Simulation summary

Compound, Symmetry, Case, expt., Method, Remark, Theoretical band gap [eV]
tetragonal Cd2Rb2F4BrCl, I4mm, at 0.5 GPa, -, DFT (r2SCAN), -, 3.7
monoclinic ZrHf2Se5S, Cm, -, -, GW (G0W0 from r2SCAN), -, 1.2
SrCu2SiS3Se, P1, +1.6% biaxial strain in the (001) plane, -, hybrid DFT (HSE06), -, 2.6
tetragonal GaInNa2Se4, I-4, -, -, r2SCAN-L, -, 1.9
tetragonal NiRu2W, P4/mmm, -2% uniaxial strain along [001], -, hybrid DFT (HSE06), -, 0.0
HfZr4, Immm, -2% biaxial strain in the (010) plane, -, DFT (PBEsol), -, 0.0
tetragonal Al4CN2O, I-42m, at 3 GPa, -, hybrid DFT (HSE06), -, 3.0
tetragonal Ba2Sb, I4/mmm, -0.5% uniaxial strain along [110], -, DFT (PBEsol), -, 0.0
CaY2GeO6, R-3, -, -, PBEsol+U, -, 4.4
monoclinic PdGeSe4, P2/m, -, -, hybrid DFT (HSE06), doubtful, 0.4
rhombohedral AlNi2Ca, R-3m, -, -, hybrid DFT (HSE06), -, 0.0
tetragonal AuLu2LiO2Te2, P-4m2, -, -, PBEsol+D3, -, 0.4
trigonal PbK2Cl6, P-3m1, -, -, hybrid DFT (HSE06), -, 2.6
rhombohedral AlInPSb, R3m, -, -, HISS, -, 0.7
CdZn3O4, Amm2, -, "CdZn3O4 (alloy, P63mc): band gap = 2.46 eV (film, near-band-edge luminescence)", GW (G0W0 from r2SCAN), -, 1.7
Si, Ia-3, +1.2% uniaxial strain along [111], unstrained Si (Ia-3): band gap = 0.03 eV (far-infrared transmission), HSEsol, -, 0.0
rhombohedral Ga2In5P5As2, R3m, at 3 GPa, -, r2SCAN+SOC, -, 0.6
Sc2AgZn, P4/mmm, -, -, HSEsol, -, 0.0
cubic Cu3AsS4, P-43m, -, Cu3AsS4 (phase not stated): band gap = 1.24 eV (298 K), hybrid DFT (HSE06), doubtful, 0.4
orthorhombic Pt8CuCo, Cmmm, -, -, hybrid DFT (HSE06), -, 0.0
tetragonal SnMnNa2Se4, I-4, -, -, hybrid DFT (HSE06), doubtful: it relaxed to a cell whose proportions differ from the given one's by over 8%, 2.5
monoclinic Ga3AlInPAs4, Cm, -, -, hybrid DFT (HSE06), -, 1.5
monoclinic B4N3P, Cm, -0.5% biaxial strain in the (001) plane, -, evGW0@r2SCAN, -, 2.0
hexagonal Mg3BN3, -, -, -, hybrid DFT (HSE06), -, 2.5